DFT results

SevenNet-l3i5 (machine-learned potential) gives ScTi2AsO6 in No. 146 a lowest optical phonon at the zone centre (negative if imaginary) of 147.8 cm⁻¹.

PET-OMAD-S (machine-learned potential) predicts that Sc5HfN6 in C2/m (-1.5% uniaxial strain along [100], other dimensions held) has an energy relative to the unstrained cell of 3.368 meV/atom and a uniaxial stress, positive in tension of -6.573 GPa.

PBEsol gives double perovskite barium zinc tungstate a bulk modulus of 143 GPa.

HSE06 gives SnY4S7 in No. 164 (pressurized to 1.5 GPa) a theoretical band gap of 2.02 eV.

PET-MAD-S 1.6 (machine-learned potential) predicts that Pb4Po3Te in No. 221 has an energy of formation of -0.34 eV per atom.

r2SCAN predicts that Ga2AlP3 in Cm (+1% biaxial strain in the (010) plane) has a mean electron mass of 0.29 electron masses.

HSE06+D3 gives C4H20B4Cl2N2O6 in No. 2 (pressurized to 1 GPa) a theoretical band gap of 5.37 eV.

HSE06 predicts that AlB2-type TaB2 in P6/mmm (+3.6% shear strain between [0001] and [11-20]) has a density of states within about 0.2 eV of the Fermi level of 0.269 states/eV per atom and a mean Fermi velocity of 10.52 10⁵ m/s.

PBEsol gives Co2Ni3PtSn6 in Pm a volume of 16.5 Å³ per atom.

r2SCAN+rVV10 predicts that silver oxide in No. 227 has a volume of 34.8 Å³ per atom. When Ag2O (Pn-3m) is measured, the volume is 17.98 Å³/atom (diffraction).

PBEsol+SOC predicts that D019 Fe3Ga in P63/mmc (-1.5% biaxial strain in the (0001) plane) has a density of states within about 0.2 eV of the Fermi level of 0.815 states/eV per atom, a largest spin moment on one atom of 2.096 μB and a largest orbital moment on one atom, in size of 0.049 μB. In the lab, unstrained Fe3Ga (Fm-3m) shows an ordered moment of 1.7 μB (for Fe).

r2SCAN predicts that LiAg2Cl3 in No. 69 has a theoretical band gap of 1.92 eV.